First-principles data

With HSE06, we obtain for Sc4Pd2CuIn (space group R-3m, #166) a mean density of states in a window of roughly ±0.4 eV centred on EF of 0.502 states/eV per atom. Calculations on a neutral Mo-on-Nb antisite (site 2 of 2) in ZrNb2MoS8 (space group P3m1) (36-atom cell) with LDA (remark: doubtful) yield a M_tot per cell of 0.001 Bohr magnetons. Calculations on a Zr-for-Ba substitution in cubic barium disilicide (1 out of 8) with PET-OMat-S+D3(BJ) (machine-learned potential) yield a substitution energy E_sub of 1.5 eV. With PBEsol, we obtain for ZrNi2Si (space group P63/mmc, #194) a bulk modulus of 190 GPa. In the lab, BaCu2Se2 (Pnma) shows an optical gap of 1.8 eV (roughly, at room temperature, by optical transmission and diffuse reflectance, on a polycrystal). With PBEsol+D3, we obtain for BaCu2Se2(11-20) surface (space group P-3m1, #164) (film 6.3 angstroms in thickness) a calculated band gap of 0.8 eV. With rVV10, we obtain for a neutral Te vacancy (6-fold site) in GeBiTe3 (space group P-1) (30-atom cell) a mean density of states in a window of roughly ±0.4 eV centred on EF of 0.501 states/eV per atom. Calculations on TaAu2Cu(1 1 0) surface (space group P4mm, #99) (film 6.1 angstroms in thickness) with r2SCAN yield a mean density of states in a window of roughly ±0.2 eV centred on EF of 0.637 states/eV per atom. Calculations on W2MoCrC4 (space group P-62m, #189) with PBEsol yield a cell volume per atom of 10 A^3/atom. With WC, we obtain for a neutral vacancy on the N sublattice (site 1 of 6) in InAl2B3N6 (space group Cm, #8) (36-atom simulation cell) (remark: doubtful: the moment doesn't fit the electron count, so bands are partly filled on this k-mesh) a M_tot per cell of 0.852 Bohr magnetons and a maximum local spin moment of 0.054 Bohr magnetons. Calculations on Ni substituting for Cu in YCu4Al2 (space group I4/mmm) (1 in 16) with optB88-vdW (remark: doubtful: it includes the strain energy of another functional's geometry) yield a substitution energy E_sub of -0.4 eV. With HSE06, we obtain for Ge substituting for Ga (site 2 of 2) in Ti12ZnGa3 (space group P4/mmm) (1 in 6) a substitution energy E_sub of -0.4 eV. With HSE06+D3, we obtain for a nanosheet of GaSe2 (space group P-1, #2) (layer count 4) an electron effective mass of 0.29 m0. Calculations on neutral Hf on the Pd site in HfTiMoPd (space group P4mm, #99) (32-atom simulation cell) with PBEsol yield a mean density of states in a window of roughly ±0.4 eV centred on EF of 0.745 states/eV per atom. With PBEsol, we obtain for MnGaSn(0 0 1) surface (space group I4/mmm, #139) (film 6.1 angstroms in thickness) a maximum local spin moment of 2.946 Bohr magnetons. Calculations on a neutral vacancy on the Se sublattice (site 1 of 3) in NbW2S3Se3 (space group P3m1, #156) (36-atom supercell, elemental reference states) with rVV10 yield a formation energy of 1.9 eV. Calculations on a Cu-for-Mn substitution in MnRh2Ga (space group Fm-3m, #225) (1 out of 8) with MACE-MPA-0 (machine-learned potential) yield a substitution energy E_sub of 0.5 eV. With GW (G0W0 from r2SCAN), we obtain for a neutral S interstitial in W3MoS3Se5 (space group Pm) (24-atom cell) a calculated largest gap near EF of 1.091 eV and a calculated energy of the lowest unoccupied state relative to the highest occupied state of 1.091 eV. With SevenNet-l3i5 (machine-learned potential), we obtain for AlSiO3 (space group P-31m) a cell volume per atom of 11 A^3/atom. Calculations on neutral Cu on the Si site (next to 4 Ir and 1 Si) in Sr2Ir2CuSi3 (space group Amm2, #38) (32-atom supercell, elemental reference states) with PBEsol yield a formation energy of 2.2 eV. Calculations on a neutral vacancy on the Sb sublattice (site 1 of 4) in Ga7PAs2Sb4 (space group Imm2, #44) (28-atom supercell, elemental reference states) with HSE06 (remark: doubtful: it includes the strain energy of another functional's geometry) yield a formation energy of 3.1 eV. Calculations on Pt5PdCu6 (space group P2/m, #10) with HSE06 (remark: doubtful: it includes the strain energy of another functional's geometry) yield a heat of formation of -0.2 eV/atom. With LDA, we obtain for neutral interstitial Li in Hf4S3Se4Te (space group Pm, #6) (24-atom supercell, elemental reference states) (remark: doubtful: it includes the strain energy of another functional's geometry) a formation energy of -1.7 eV. Calculations on a neutral Te-on-Y antisite (11-fold site) in Y6AlTe2 (space group P-62m) (27-atom cell) with HSE06 yield a mean density of states in a window of roughly ±0.4 eV centred on EF of 0.753 states/eV per atom. Calculations on TiTa2NbC4 (space group P4mm) with r2SCAN yield a length of lattice vector a of 3.143 angstrom and a cell parameter along the c axis of 8.859 angstrom. Calculations on Ni5Ge(0 1 0) surface (space group Cmmm, #65) (film 15.5 angstroms in thickness) with HISS (remark: doubtful: the cells may be in different spin or electronic states, so their differences needn't come from the stated change) yield a mean density of states in a window of roughly ±0.2 eV centred on EF of 0.237 states/eV per atom, a spin polarization P close to the Fermi level of 16.01 % and a maximum local spin moment of 0.879 Bohr magnetons. Calculations on Pb substituting for Cu in CuH (space group P63mc) (1 in 18) with PET-OMAD-S (machine-learned potential) yield a substitution energy E_sub of 1.2 eV. With HSE06, we obtain for a neutral vacancy on the Zn sublattice in Zr6FeZn (space group C2/m, #12) (32-atom simulation cell) a mean density of states in a window of roughly ±0.4 eV centred on EF of 0.849 states/eV per atom, a spin polarization P close to the Fermi level of -4.23 %, a M_tot per cell of 3.776 Bohr magnetons and a maximum local spin moment of 2.482 Bohr magnetons. Calculations on a Ge-for-O substitution (site 2 of 5) in beta-magnesium molybdate (space group C2/m, #12) (1 out of 32) with r2SCAN+rVV10 yield a M_tot per cell of 2 Bohr magnetons. With LAK, we obtain for Pb3Sn2S4Se (space group Imm2, #44) a calculated largest gap near EF of 0.401 eV and a calculated energy of the lowest unoccupied state relative to the highest occupied state of 0.401 eV. With PET-OMat-S (machine-learned potential), we obtain for neutral interstitial Pd in PbPdF4 (space group I4/mcm, #140) (24-atom supercell, elemental reference states) a formation energy of 2.2 eV. Calculations on MgSnGe2O6(0 0 1) surface (space group C2/c, #15) (film 8.0 angstroms in thickness) with SevenNet-l3i5 (machine-learned potential) yield a surface formation energy of 0.8 J m⁻². With SevenNet-0 (machine-learned potential), we obtain for an In-for-Pb substitution in SrPb2Te3 (space group C2/m, #12) (1 out of 10) a substitution energy E_sub of 0.4 eV.